Calculated properties

## Ge₂As₂Te₅ [P-3m1, No. 164], +1.2% biaxial strain in the (0001) plane
rev-vdW-DF2 results
atomic volume: 28.7 Å³ per atom

## silver bismuth oxide (Ag₂BiO₃) [Pc, No. 7], +3.38% shear strain between [100] and [010]
DFT (r2SCAN) results
⟨dNN⟩: 2.148 angstrom
shortest O–neighbor distance in the first coordination shell: 2.091 angstrom
longest O–X distance (X = first-shell neighbor): 2.349 angstrom

## Mo₂S₃Se [P2₁/m, No. 11]
PBE0@PBE results
calculated VBM–CBM gap: 1.85 eV
observed: Mo2S3Se (alloy, P63/mmc): optical gap = 1.79 eV (1 layer, photoluminescence)

## Ge₂SiN₄ [P2₁/m, No. 11], -0.8% biaxial strain in the (010) plane
DFT (PBE) results
mean biaxial stress (tension positive): -3.564 GPa

## D022 TaAl₃ [I4/mmm, No. 139], +1% uniaxial strain along [110]
DFT (PBEsol) results
frequency of the lowest Γ-point optical mode (negative values denote imaginary frequencies): 161.9 cm⁻¹

## Hf₂ZrSiO₈ [Amm2, No. 38]
TPSS results
remark: doubtful
directionally averaged hole effective mass (harmonic mean): 4.393 mₑ

## zinc-blende GaP [F-43m, No. 216]
HSE03 results
calculated minimum direct energy gap: 2.688 eV
observed: smallest direct gap = 2.8 eV

## monoclinic LaTaO₄ [P2₁/c, No. 14], +1% uniaxial strain along [010]
DFT (r2SCAN) results
remark: doubtful
conduction-band effective mass: 0.97 mₑ